Task: estimate the GW (G₀W₀@PBE) result for 2H-WTe2.
Answer: calculated Eg 1.16 eV
In the lab, WTe2 (1T' monolayer, Pmn21) shows a band gap of 0.06 eV (monolayer, film, ARPES).

Q: What does PBE+U give for B4 ZnO (+0.8% uniaxial strain along [1-100])?
A: The atomic volume is 11.7 Å3/atom.
Experimentally, unstrained ZnO (P63mc) has a volume of 11.80 Å³/atom (diffraction).

Task: estimate the GFN1-xTB (tight binding) result for hexagonal BN [P63/mmc, #194] (+1% biaxial strain in the (0001) plane) (remark: without LO-TO splitting).
Answer: highest phonon wavenumber at q = 0 (without LO–TO splitting) 1196 cm⁻¹
In experiments on unstrained BN (hexagonal, AA' stacking, P63/mmc), the highest zone-centre phonon is 1367 cm⁻¹ (infrared spectroscopy).

Q: What does PET-MAD-S 1.6 (machine-learned potential) give for orthorhombic Hf4CN3 [Cmmm, #65] (-0.5% biaxial strain in the (001) plane)?
A: The strain energy is 0.855 meV per atom and the mean in-plane stress σ∥ (positive = tensile) is -2.325 GPa.

Task: estimate the r2SCAN meta-GGA result for PbRuO3 [Pm-3m].
Answer: electronic DOS in a window of about ±0.2 eV centered on the Fermi energy 0.278 states/eV per atom, electron spin polarization in an energy window around EF -49.49 % and largest atomic spin magnetic moment 1.125 μB

Q: What does DFT (PBE) give for orthorhombic PbSrSn2O6 [Pmm2, #25] (remark: doubtful)?
A: The reciprocal of the direction-averaged inverse hole effective mass is 1.679 m_e.

Task: estimate the optB88-vdW result for trigonal AlBNSb [P3m1, #156] (on the lattice of AlBNAs) (remark: doubtful).
Answer: mean carrier speed at the Fermi energy 8.618 10⁵ m/s

Q: What does DFT (PBEsol) give for AlNO4 [P3221]?
A: The atomic volume is 9.8 Å3/atom.

Q: What does HSE06 hybrid DFT give for hexagonal VNbS4 [P-6m2, #187]?
A: The calculated Eg is 0.00 eV.

Q: What does MACE-MPA-0 (machine-learned potential) give for monoclinic CoNiGeSi [Pm, #6]?
A: The polycrystalline shear modulus in the Voigt-Reuss-Hill approximation is 69.49 GPa, the E_VRH is 181.8 GPa, the Poisson's ratio (Hill) is 0.308, the longitudinal wave velocity of the polycrystalline aggregate is 5.912 km s⁻¹, the transverse elastic wave velocity in the polycrystal is 3.114 km s⁻¹ and the Debye characteristic temperature from elastic data is 444.9 K.

Q: What does DFT (PBEsol) give for hcp Mg [P63/mmc]?
A: The atomic volume is 22.4 Å3/atom.
In experiments on it, the volume is 23.79 Å³/atom (diffraction).

Task: estimate the LAK result for monoclinic Sn2Ge2SSe3 [Pm, #6] (+2.25% shear strain between [001] and [100]).
Answer: calculated Eg 1.25 eV